According to PBEsol, InGaAl2P4 (Cm, no. 8) has a computed band gap of 1.33 eV.

According to PBEsol, B2 ruthenium monosilicide (-3% uniaxial strain along [001]) has a volume of 12.2 Å³/atom.

At the r²SCAN level, ordered Ge0.5Si0.5O2 (C2, no. 5) (+4.5% uniaxial strain along [001], other dimensions held) shows a mean electron effective mass of 0.60 m_e.

At the PBE level, ordered In0.5Al1.5O3 (R3, no. 146) (+0.8% biaxial strain in the (0001) plane) shows a mean electron effective mass of 0.35 m_e.

According to PBEsol, PtPdSi2 (Pmn21, no. 31) (+1.6% uniaxial strain along [100]) has a longest distance from Pd to its first shell of neighbours of 2.897 Å and a mean transverse strain of -0.606 %.

According to LDA, a two-dimensional crystal of Tl3Ga3Se4Te2 (remark: doubtful) has an electron affinity of 4.89 eV.

At the LDA level, Ni3Au (R-3m) (+2.25% shear strain between [1-100] and [11-20]) shows a computed band gap of 0.00 eV.

According to PBE, L10 iron platinum has a net magnetic moment of 1.60 μB/atom. As measured, it has a net moment of 1.7 μB/atom.

According to GFN1-xTB (tight binding), MoSSe (P-6m2, no. 187) (-1% biaxial strain in the (0001) plane) (remark: doubtful: it relaxed to a cell whose proportions differ from the given one's by over 8%) has a lowest optical phonon at the zone centre (negative if imaginary) of 19.55 cm⁻¹.

According to PET-OMAD-S (machine-learned potential), GaAl5N4As2 (P3m1, no. 156) (+1.5% biaxial strain in the (0001) plane) has a volume of 14.2 Å³/atom.

At the SevenNet-l3i5 (machine-learned potential) level, La6ZnSnC2 (P4/mmm, no. 123) (remark: without LO-TO splitting) shows a highest zone-center phonon frequency of 338 cm-1.

According to SevenNet-0 (machine-learned potential), IrNi2Si6 (P-3m1, no. 164) has a bulk modulus of 162 GPa.